Calculated properties

* SbB3N4 [Imm2], at 3 GPa: DFT-r2SCAN DOS near EF (about ±0.2 eV) 0.192 states/eV per atom
* ruthenium palladium nickel silicide (RuPdNiSi₆) [P3m1, trigonal]: MACE-MPA-0 (machine-learned potential) lowest q = 0 optical phonon frequency ν_opt (minus sign if imaginary) 37.67 cm^-1
* AgCrSe2 [R3m], spins alternating (10-10) planes: DFT-PBEsol crystal density 6.602 g cm⁻³, average nearest-neighbour interatomic distance 2.501 angstrom
* aluminum gallium oxide (Al₃GaO₆) [R3, rhombohedral]: DFT (LDA) theoretical smallest valence-to-conduction band gap at the same k-point 4.772 eV; vs experiment: Al3GaO6 (alloy, R-3c): band gap 7.88 eV (film, XPS energy-loss onset)
* FeAu₂Ni₄ intermetallic [R-3m, rhombohedral]: DFT-PBE net spin moment 0.76 μB/atom
* Ge1 Mg2 N4 Si1 [P2₁, monoclinic], under biaxial strain of -1% in the (010) plane: PET-OMAD-S (machine-learned potential) strain-induced change in total energy 2.422 meV/atom, mean in-plane stress (negative in compression) -3.587 GPa
* manganese lead sulfide (MnPbS₂) [C2/m, monoclinic]: PET-OMat-S (machine-learned potential) average volume per atom 21.9 Å³ per atom
* CsCl-type LiAu: PET-MAD-S 1.6 (machine-learned potential) formation energy from the elements -0.54 eV atom⁻¹
* aluminum indium phosphide (AlIn₅P₆) [Cm, monoclinic]: AM05 directionally averaged hole effective mass (harmonic mean) 0.157 m_0
* C1 Ge1 Sn2 [P3m1, trigonal]: DFT (LDA) average volume per atom 20.8 Å³ per atom
* Hf1 O4 Si1 [C2/m, monoclinic]: PET-OMat-S (machine-learned potential) average volume per atom 12.3 Å³ per atom; vs experiment: Hf1 O4 Si1 (I41/amd): volume 10.73 Å³/atom (diffraction)
* TaNbMn₂Ru₄ intermetallic [R-3m, rhombohedral], under biaxial strain of -3% in the (0001) plane: DFT-PBE ε⊥ (normal to the (0001) plane) 2.604 %
* titanium zirconium oxide (Ti₃ZrO₈) [Pmm2, orthorhombic]: r²SCAN+rVV10 (remark: doubtful: it includes the strain energy of another functional's geometry) formation energy from the elements -3.39 eV atom⁻¹
* Hf1 S1 Se1, 2D sheet: HSE06@PBE ionization energy 6.29 eV
* Sb2 Se2 Sn1 Te2, 2D sheet, uniaxial strain of +0.8% parallel to the shortest primitive vector: DFT-r2SCAN theoretical electronic band gap 0.36 eV
* C [R-3m, rhombohedral], ε = +1% along [1-100], all other strain components zero: rev-vdW-DF2 theoretical electronic band gap 0.00 eV; vs experiment: unstrained C (diamond, Fd-3m): band gap 5.5 eV (300 K)
* C5 Ge1 [P3m1, trigonal], under biaxial strain of -1.2% in the (0001) plane: GFN1-xTB (tight binding) directionally averaged hole effective mass (harmonic mean) 0.834 m_0, strain-induced change in total energy 5.178 meV/atom, mean in-plane stress (negative in compression) -9.328 GPa
* alpha-LaC₂, under uniaxial strain of +0.8% in the [001] direction: DFT-r2SCAN average volume per atom 17.2 Å³ per atom; vs experiment: unstrained LaC2 (I4/mmm): volume 16.95 Å³/atom (diffraction)
* Al1 O4 P1 [P2₁, monoclinic]: HSE06@PBE theoretical smallest valence-to-conduction band gap at the same k-point 7.278 eV
* TlGaSSe [P3m1], +2.25% biaxial strain in the (0001) plane: PBEsol0 (remark: doubtful: the step to a band edge, which was taken from another method's bands, may not hold here) theoretical electronic band gap 0.80 eV
* tantalum titanium carbide (Ta₃TiC₄) [Pmmm, orthorhombic], under uniaxial strain of +3% in the [010] direction: LAK (remark: doubtful: the k-mesh, or the interpolation on it, may be too coarse) DOS near EF (about ±0.2 eV) 0.311 states/eV per atom
* Mo1 S1 Se1 [P-3m1, trigonal], under biaxial strain of -4.5% in the (0001) plane: MACE-MPA-0+D3(BJ) (machine-learned potential) strain-induced change in total energy 77.47 meV/atom, mean in-plane stress (negative in compression) -15.71 GPa
* hafnium zirconium carbide (HfZrC₂) [Imma, orthorhombic]: LAK DOS near EF (about ±0.4 eV) 0.124 states/eV per atom
* strontium aluminum zirconium oxide (SrAl₂ZrO₆) [R32, rhombohedral]: DFT-PBEsol unit-cell parameter a 5.262 angstrom, c 12.75 angstrom, crystal density 5.357 g cm⁻³, average nearest-neighbour interatomic distance 1.956 angstrom